formula & symmetry & functional & volume [Å³ per atom] & measured \\
\hline
Fe6ZnGe & P-6m2 & DFT-r2SCAN & 12 & - \\
CsCuC2 & P42/mmc & DFT-r2SCAN & 28 & - \\
Au$_8$SiZn$_2$ & Cm & DFT-r2SCAN & 17 & - \\
Ti5Co4Au & P4/mmm & DFT-r2SCAN & 14 & - \\
LaMgSn$_2$ & I$\bar{4}$2m & DFT-r2SCAN & 27 & - \\
trigonal NaTlGeF$_6$ & P312 & DFT-r2SCAN & 17 & - \\
La2Co12Si7 & P-6 & DFT-r2SCAN & 13 & - \\
B$_{10}$RhY$_2$ & Pbam & DFT-r2SCAN & 10 & - \\
Ag$_3$PS$_3$ & P2$_1$/c & DFT-r2SCAN & 21 & - \\
YAlSn & I41md & DFT-r2SCAN & 24 & - \\
La$_2$Y & P$\bar{3}$m1 & DFT-r2SCAN & 37 & - \\
PbHfO3 & Pbam & DFT-r2SCAN & 14 & volume 13.97 Å³/atom (diffraction) \\